Computed values

PbSiP2 (space group I-42d) | DFT-PBEsol (remark: doubtful: the cell is unstable against strain in DFT) | C11: 130.7 GPa | C12: 70.52 GPa | C13: 43.60 GPa | C33: 52.68 GPa | C44: 20.98 GPa
Cu₃Ru₂ (space group I4/mmm) | DFT-PBEsol | density of electronic states g(E) within roughly 0.2 eV on either side of the Fermi level: 1.083 states/eV per atom | isotropic shear modulus μ (Hill approximation): 65.88 GPa | Hill-averaged Young's modulus: 180.1 GPa | C11: 295.0 GPa | C12: 231.1 GPa | C13: 186.4 GPa
Cd₄SSeTe₂ (space group P-42m) | DFT-PBEsol | lowest zone-centre optic mode frequency (negative when imaginary): 38.10 1/cm
CsSbTeO6 (space group P312) | AK13 | harmonic average of the effective mass of holes over crystal directions: 3.322 m₀
In₂NP (space group P3m1) | BEEF-vdW | mean atomic volume: 21.2 Å³ per atom
anti-CdCl2-type CY₂ | DFT-r2SCAN | mean atomic volume: 23.2 Å³ per atom; vs measured: volume = 22.71 Å³/atom (diffraction)
RbSnP (space group P3m1) | DFT-PBEsol | bulk modulus K: 30 GPa
CdHg₅S₂Se₄ (space group P1) | PET-MAD-S 1.6 (machine-learned potential) | lowest zone-centre optic mode frequency (negative when imaginary): 19.13 1/cm
LiBa2CuP2 (space group P-6m2) | DFT-PBEsol | bulk modulus K: 53 GPa
GeSi₂Sn (space group R-3m) | DFT (LDA) | formation energy per atom: 0.12 eV/atom
PbMg3Se2Te2 (space group Amm2) | DFT-r2SCAN | formation energy per atom: -1.02 eV/atom
Mo₂Ru₄SiTi₅ (space group I4/mmm) | SevenNet-0 (machine-learned potential) | transverse sound velocity vt of the polycrystalline aggregate: 2.445 km s⁻¹ | Debye temperature derived from elastic moduli: 335.9 K
Nb2WRuC4 (space group P3m1) | PET-OMat-S (machine-learned potential) | bulk modulus K: 301 GPa
HfO₈TiZr₂ (space group Cmm2) | DFT-r2SCAN | formation energy per atom: -3.66 eV/atom
SnTaNbSO5 (space group Cm) | DFT-r2SCAN | formation energy per atom: -2.27 eV/atom
HgMg₆O₇ (space group R-3m) | DFT-PBEsol | calculated minimum direct band gap: 1.428 eV